- TaNiAl2 (I-4m2), +1% uniaxial strain along [110]: PW91 N(E) within ~0.2 eV of E_F 0.753 states/eV per atom, mean carrier speed at the Fermi energy 3.160 10⁵ m/s
- Sn3Ge5 (P-43m): PET-OMat-S (machine-learned potential) cell volume per atom 28 Å³/atom
- FeCoNi (Imm2, #44), +1% equibiaxial strain in (001): DFT-PBE cell volume per atom 11 Å³/atom
- Ti3Pb (P63/mmc, #194): DFT-r2SCAN N(E) within ~0.2 eV of E_F 1.044 states/eV per atom
- Ba4VOs2O12 (R-3m, #166): DFT-r2SCAN largest atomic spin magnetic moment 1.340 μB
- alpha-plumbous oxide, +1.5% equibiaxial strain in (001): DFT (LDA) energy relative to the unstrained structure 3.522 meV atom⁻¹, half-trace of the in-plane stress tensor (compression negative) 1.965 GPa
- Ba3ZrNb2O9 (Cmmm, #65): DFT-PBEsol N(E) within ~0.4 eV of E_F 0.196 states/eV per atom
- Zr3Ge3N8 (R3): PET-OMat-S+D3(BJ) (machine-learned potential) formation energy per atom -0.8 eV per atom
- hexagonal-diamond Ge (P63/mmc), +1.6% uniaxial strain along [11-20]: GFN1-xTB (tight binding) cell volume per atom 25 Å³/atom [expt.: unstrained Ge (Fd-3m): volume 22.63 Å³/atom (298 K, diffraction)]
- Li2GeWTe6 (R3, #146): PET-MAD-S 1.6 (machine-learned potential) formation energy per atom -0.2 eV per atom
- InAl5N5P (P3m1), on the lattice of GaAl5N5P: DFT (LDA) (remark: doubtful) N(E) within ~0.4 eV of E_F 0.229 states/eV per atom
- cubic trilithium bismuthide (Fm-3m, #225), ε_[111] = -2.25%, uniaxial: PBEsol0 calculated bandgap energy 1.3 eV [expt.: unstrained Li3Bi (Fm-3m): band gap 0.7 eV (thermal gap)]
- PtMn2 (Immm): DFT-PBEsol (remark: not the ground state) N(E) within ~0.2 eV of E_F 1.034 states/eV per atom, mean carrier speed at the Fermi energy 2.838 10⁵ m/s, spin polarization P close to the Fermi level -35.74 %, largest atomic spin magnetic moment 3.532 μB
- Zr3Ga2 (P4/mbm, #127), -0.75% equibiaxial strain in (001): PET-OMAD-S (machine-learned potential) cell volume per atom 19 Å³/atom [expt.: unstrained Zr3Ga2 (P4/mbm): volume 19.94 Å³/atom (diffraction)]
- SbAs7 (Pm, #6), +1.5% equibiaxial strain in (100): r2SCAN+rVV10 (remark: doubtful) N(E) within ~0.2 eV of E_F 0.084 states/eV per atom
- ordered WS0.5Se1.5 (P-3m1, #164): WC calculated bandgap energy 0.5 eV
- Pb2WO5 (C2/m): HSE06@PBE calculated bandgap energy 4.0 eV [expt.: band gap 3.9 eV (powder, UV/Vis reflectance absorption edge)]
- strontium titanium trioxide (SrTiO3) (Imma, #74), (001) biaxial strain, ε_∥ = -2.4%, ε_⊥ = 0: r2SCAN+rVV10 calculated lowest direct bandgap 2.425 eV [expt.: unstrained SrTiO3 (perovskite, Pm-3m): smallest direct gap 3.75 eV (ellipsometry)]
- InGaAl4P6 (C222, #21), ε_[010] = +1.5%, uniaxial: GLLB-SC hole conductivity effective mass (directional harmonic mean) 0.339 m₀
- Mo2CuNiAl8 (P4/mmm), -3.6% biaxial strain in the (100) plane: PET-MAD-S 1.6 (machine-learned potential) cell volume per atom 17 Å³/atom
- CaB6 (Pm-3m): DFT-PBE cell volume per atom 10 Å³/atom [expt.: volume 10.17 Å³/atom (diffraction)]
- trizirconium tetranitride (Zr3N4) (I-43d, #220): DFT-PBEsol minimum optical phonon frequency ω_min at the Γ point (imaginary modes negative) 60.30 1/cm, mean clamped-ion dielectric constant 7.381, zero-frequency electronic refractive index (directional average) 2.717, optical anisotropy Δn (n_e − n_o) 0.000 [expt.: Zr3N4 (phase not stated): refractive index 3.2]
- 2H-zinc monoselenide: HSE06@PBE calculated lowest direct bandgap 2.402 eV [expt.: band gap 2.83 eV (wurtzite)]
- Cu2InAlO4 (P-3m1), +3.6% uniaxial strain along [1-100]: HSE03 calculated lowest direct bandgap 2.866 eV
- ordered Ta0.5Nb0.5Bi (Cm, #8): DFT-PBEsol minimum optical phonon frequency ω_min at the Γ point (imaginary modes negative) 56.90 1/cm
- YMnCo (Imma, #74), -1% equibiaxial strain in (001): DFT-PBEsol N(E) within ~0.2 eV of E_F 1.072 states/eV per atom, spin polarization P close to the Fermi level -12.01 %, largest atomic spin magnetic moment 2.108 μB, energy relative to the unstrained structure 1.403 meV atom⁻¹, half-trace of the in-plane stress tensor (compression negative) -1.419 GPa
- TiWO5 (C2, #5): DFT-r2SCAN calculated lowest direct bandgap 2.596 eV
- Zr2Au (I4/mmm): SevenNet-0 (machine-learned potential) minimum optical phonon frequency ω_min at the Γ point (imaginary modes negative) 78.94 1/cm
- CuSbTe2 (R3m): DFT-PBE N(E) within ~0.2 eV of E_F 0.368 states/eV per atom, mean carrier speed at the Fermi energy 3.568 10⁵ m/s
- AuMn (Pm-3m, #221): MS2 (remark: not the ground state) cell volume per atom 16 Å³/atom
- Mg3Pb5O8 (Imm2, #44): DFT-PBEsol cell volume per atom 19 Å³/atom
- Sb2TiGaO6 (I4/m, #87), at 12 gigapascals: DFT (LDA) cell volume per atom 11 Å³/atom